Simulation summary

crystal & space group & system & theory & remark & result & measured \\
\hline
trigonal Sr$_2$CaO$_3$ & P$\bar{3}$m1 & -2.4% isotropic strain within the (0001) plane & revPBE+D3 & - & calculated band-gap energy 3.34 eV & - \\
monoclinic GeSi$_5$N$_8$ & Pm & - & vdW-DF-cx & doubtful: it includes the strain energy of another functional's geometry & formation energy per atom -1.06 eV/atom & - \\
trigonal Ba$_2$SrSi$_6$ & P$\bar{3}$m1 & - & DFT-LDA & - & electronic DOS in a window of about ±0.2 eV centered on the Fermi energy 0.315 states/eV per atom & - \\
Cs2TaNbO6 & Fm-3m & at 2.5 GPa & DFT-LDA & - & average volume per atom 13.3 Å^3/atom & - \\
NbW3S4Se4 & Pm & -0.75% uniaxial strain along [010] & PBE+D3(BJ) & - & average volume per atom 18.8 Å^3/atom & - \\
Ga4TeSe2S & P3m1 & - & PET-MAD-S 1.6+D3(BJ) (machine-learned potential) & - & formation energy per atom -0.63 eV/atom & - \\
orthorhombic LaSb$_2$ & Cmce & +2.4% isotropic strain within the (001) plane & DFT (PBEsol) & - & length of lattice vector a 6.474 Å; lattice parameter b 6.354 Å; c-axis length 17.52 Å; crystallographic density D$_x$ 7.047 g/cm^3; average nearest-neighbor distance ⟨d$_{NN}$⟩ 3.098 Å; shortest Sb nearest-neighbour distance 2.889 Å & LaSb2 (Cmce): a = 6.32, b = 6.17, c = 18.57 Å (powder, 300 K, X-ray diffraction, on the paper's own axes) \\
ZrTi$_2$SnS$_8$ & - & isolated sheet, biaxially strained in plane by +1% & DFT (PBEsol) & - & electron affinity 5.85 eV & - \\
Cd6S5Te & P3m1 & -2.25% biaxial strain in the (0001) plane & DFT (PBEsol) & - & calculated band-gap energy 0.00 eV & - \\
cubic BaZrO$_3$ & Pm$\bar{3}$m & in the PbZrO$_3$ lattice & HSE06@PBE & - & calculated band-gap energy 5.12 eV & unstrained BaZrO3 (perovskite, Pm-3m): band gap = 5.0 eV (powder, optical spectroscopy) \\
orthorhombic CsLiO & Cmcm & - & PBE+U+D3 & - & v$_t$ (polycrystal) 1.168 km/s; elastic-constant Debye temperature T$_D$ 133.0 K & - \\
Al & R-3m & - & DFT (PBEsol) & - & calculated band-gap energy 0.00 eV & Al (phase not stated): band gap = 0 eV (a metal, no gap) \\
orthorhombic ScRe$_2$SiC & Cmcm & - & DFT (PBE) & doubtful: it includes the strain energy of another functional's geometry & formation energy per atom -0.34 eV/atom & - \\
cubic KNbO$_3$ & - & uniaxial [111] strain of -2.4% & DFT (PBEsol) & doubtful & harmonic average of the effective mass of holes over crystal directions 1.496 m0 & - \\
hexagonal YNi$_2$Ga$_3$ & P6/mmm & - & DFT (PBE) & - & formation energy per atom -0.47 eV/atom & - \\
hexagonal WMoS$_2$Se$_2$ & P$\bar{6}$m2 & - & DFT-LDA & - & harmonic average of the effective mass of holes over crystal directions 0.770 m0; Hill shear modulus 44.96 GPa; isotropic Young's modulus in the Voigt–Reuss–Hill (VRH) scheme 107.6 GPa; elastic constant C$_{11}$ 230.3 GPa; elastic constant C$_{12}$ 50.84 GPa & - \\